WC predicts that BaCo2As2 (space group I4/mmm, #139) has a net magnetic moment μ of 0.14 μB/atom. When SrF2 (fluorite, Fm-3m) is measured, the surface energy is 0.356 J/m² (controlled cleavage). PET-MAD-S 1.6 (machine-learned potential) predicts that a (110)-oriented fluorite-type SrF2 surface (12.2 Å thick film) has a surface formation energy of 0.66 J/m^2. HSE06@PBE predicts that a (110)-oriented monoclinic In2Ge2O7 surface (15.7 Å thick film) has an ionization potential (IP) of 8.79 eV. Experiment gives Ru (P63/mmc) a volume of 13.57 Å³/atom (diffraction). SCAN predicts that face-centered cubic Ru has a volume per atom of 13.2 Å³ per atom. Measurements on TaGe2 (P6222) find a = 4.948 Å (CrSi2 type) and a density of 11.28 g/cm³ (CrSi2 type, pycnometric). PBEsol predicts that C40 TaGe2 has a cell length a of 4.944 Å, a length of lattice vector c of 6.739 Å, a mass density of 11.39 g cm⁻³, a mean nearest-neighbour distance of 2.655 Å and an avg. distance from Ta to its 10 NNs of 2.779 Å. PBEsol predicts that Cu3Rh (space group Pm-3m, #221) has a calculated energy gap of 0.00 eV. PBE predicts that the (11-20) surface of ScAlN2 (space group R3m) (11.5 Å film) has an ionization potential (IP) of 4.12 eV. LDA gives a (11-20)-oriented film of NaYF4 (approximately 8 Å thick, {110} in cubic notation) an ionization potential (IP) of 7.72 eV. RPBE+D3 gives a (010)-oriented film of GaAl2P3 (approximately 12 Å thick, {110} in cubic notation, with arsenic replacing the outermost phosphorus) an ionization potential (IP) of 5.26 eV. r²SCAN+D3(BJ) gives a neutral S vacancy (site 6 of 7) in Mo3ReS7Te (space group P3m1) (36-atom cell) an average outward breathing displacement of the defect's nearest neighbours of 0.014 Å and a largest atomic shift in the host crystal of 0.082 Å. In experiments on Si (Fd-3m), the surface energy is 1.24 J/m² (single crystal, solid-vapour). PET-OMAD-S (machine-learned potential) gives a (001)-oriented Si-II surface (9.8 Å thick film) a surface formation energy of 1.11 J/m^2. MACE-MPA-0 (machine-learned potential) gives HfSc5FeSb2 (space group Amm2) an E_f of -0.53 eV per atom.